Calculated properties

crystal  symmetry  system  functional  remark  result  lab value
rhombohedral ordered CdS0.2Te0.8  R3m  -  DFT-LDA  -  average volume per atom 31.6 Å^3/atom  -
tetragonal cerium nickel borocarbide (CeNi2B2C)  I4/mmm  -  PET-OMat-S (machine-learned potential)  without LO-TO splitting  highest Γ-point phonon frequency 1268 cm^-1  -
tetragonal AgOsO4  I-4  -  DFT (PBEsol)  -  calculated energy band gap 0.00 eV  -
rhombohedral GaKSbH  R3m  -  DFT (r2SCAN)  -  static dielectric constant 10.6  -
tetragonal ordered Ti2.5Hf0.5Sb  P-4m2  -  hybrid DFT (HSE06)  doubtful: the average over energy may be far from the value at the Fermi level itself, and can even change the other way  DOS within ~0.2 eV of E_F 1.202 states/eV per atom  -
tetragonal LaAl4  I4/mmm  -  DFT (PBEsol)  -  density ρ 3.957 g/cm3; avg. NN distance r_NN 2.639 Å; unit-cell edge length a 6.623 Å; c 4.722 Å; average Al-site bond length (10 nearest neighbors) 2.995 Å  density = 4.08 g/cm³ (tetragonal, X-ray density), a = 4.42, c = 10.21 Å (D1_3)
monoclinic WScMgCaO6  Cm  -  MS-B86bl  -  average volume per atom 11.9 Å^3/atom  -
triclinic ordered Lu2Se2.5S0.5  P-1  -  TPSSh  -  calculated minimum vertical band gap 2.033 eV  -
orthorhombic ordered Cs2Cd0.5Hg0.5Br  Amm2  -  DFT (PBEsol)  -  calculated energy band gap 0.00 eV  -
tetragonal PbAlRe  P4/nmm  -  WC  doubtful: it includes the strain energy of another functional's geometry  ΔH_f 0.25 eV per atom  -
rhombohedral Li2KAsBr6  R-3  -  DFT (r2SCAN)  -  unit-cell edge length a 6.762 Å; c 23.46 Å; density ρ 3.256 g/cm3; avg. NN distance r_NN 2.735 Å  -
trigonal Ca2SrP2  P-3m1  -  DFT (r2SCAN)  -  density ρ 2.663 g/cm3; avg. NN distance r_NN 2.920 Å; unit-cell edge length a 4.699 Å; c 7.490 Å; average Ca-site bond length (4 nearest neighbors) 2.874 Å  -
trigonal Sr2BaO3  P-3m1  -  HLE16  -  calculated energy band gap 4.12 eV  -
monoclinic AuCuBa4O4Cl2  C2/m  -  SevenNet-0 (machine-learned potential)  -  ΔH_f -2.16 eV per atom  -
Sr2PdGa3  P-6m2  -  DFT (PBEsol)  -  DOS within ~0.2 eV of E_F 0.625 states/eV per atom; G_Hill 25.52 GPa; E_VRH 65.32 GPa; elastic stiffness c11 108.0 GPa; elastic stiffness c12 45.48 GPa; elastic stiffness c13 34.02 GPa  -
Ra2SrCaBr8  C2/m  -  DFT-LDA  -  calculated energy band gap 3.59 eV  -
orthorhombic PtRh3Mo4  Fmm2  -  DFT (PBEsol)  -  lowest zone-center optical phonon frequency (negative if imaginary) 104.1 cm^-1; dimensionless electron–phonon coupling λ_el-ph 0.375; electron mean free path λ (300 K) 8.226 nm  -
Mg5PdIn  P4/mmm  -  rev-vdW-DF2  -  average volume per atom 22.1 Å^3/atom  -
tetragonal ordered AlP0.25As0.5Sb0.25  I-4  -  GFN1-xTB (tight binding)  -  B_0 70 GPa  -
orthorhombic diantimony triselenide  Pnma  -3% biaxial strain in the (100) plane  PET-OMat-S+D3(BJ) (machine-learned potential)  without LO-TO splitting  highest Γ-point phonon frequency 215 cm^-1  Sb2Se3 (Pnma): highest zone-centre phonon = 213 cm⁻¹ (at 300 K, by Raman spectroscopy, on a single crystal)
vacancy-ordered double perovskite caesium hexachlorogermanate  Fm-3m  -  DFT-LDA  -  ΔH_f -1.66 eV per atom  formation enthalpy = -1451 kJ/mol (single crystal, 298 K)
zinc-blende gallium monoarsenide  -  +2.25% shear strain between [001] and [110]  AM05  -  lowest zone-center optical phonon frequency (negative if imaginary) 264.5 cm^-1  -
Ba3SrPb2S8  C2  -  rev-vdW-DF2  doubtful  CBM effective mass 0.68 mₑ  -
Rb2CaCdF6  Fm-3m  -  DFT (PBEsol)  -  static dielectric constant 17.4  -